Computed values

Task: estimate the LAK result for hexagonal close-packed rhenium (at 4 GPa).
Answer: V/N 14.8 Å³ per atom
In experiments on Re (P63/mmc) at ambient pressure, the volume is 14.71 Å³/atom (diffraction).

Task: estimate the PW91 result for HfNbN in #156.
Answer: V/N 14.6 Å³ per atom

Q: What does DFT-PBE give for CuS (copper(II) sulfide) in #194?
A: The V/N is 15.0 Å³ per atom.
Measurements on CuS (Cmcm) find a volume of 16.71 Å³/atom (8 K, diffraction).

Task: estimate the DFT-r2SCAN result for HfTaVC₂ in #160.
Answer: V/N 12.5 Å³ per atom

Task: estimate the DFT-PBE result for HfZr₂NbN₄ in #119.
Answer: V/N 11.8 Å³ per atom

Task: estimate the optB88-vdW result for BAlNP in #25.
Answer: V/N 11.3 Å³ per atom

Task: estimate the PET-MAD-S 1.6 (machine-learned potential) result for α-titanium in #194 (at 6 GPa).
Answer: V/N 16.4 Å³ per atom
In experiments on Ti (P63/mmc) at ambient pressure, the volume is 17.66 Å³/atom (diffraction).

Q: What does DFT-PBE give for TiInN₂ in #129 (2 + 2 superlattice)?
A: The V/N is 11.6 Å³ per atom.

Q: What does PET-MAD-S 1.6 (machine-learned potential) give for antifluorite lithium telluride in #225 (+1.2% uniaxial strain along [111])?
A: The V/N is 23.0 Å³ per atom.
Experimentally, unstrained Li2Te (Fm-3m) has a volume of 22.93 Å³/atom (diffraction).

Task: estimate the DFT (LDA) result for wurtzite ZnS in P63mc (+1.5% biaxial strain in the (0001) plane).
Answer: V/N 19.1 Å³ per atom
As measured, unstrained ZnS (P63mc) has a volume of 19.81 Å³/atom (diffraction).

Task: estimate the DFT-r2SCAN result for RuCuAl₂ in #123.
Answer: V/N 13.1 Å³ per atom

Q: What does PBEsol+D3(BJ) give for NaTlO2 in R-3m (-3% biaxial strain in the (0001) plane)?
A: The V/N is 12.7 Å³ per atom.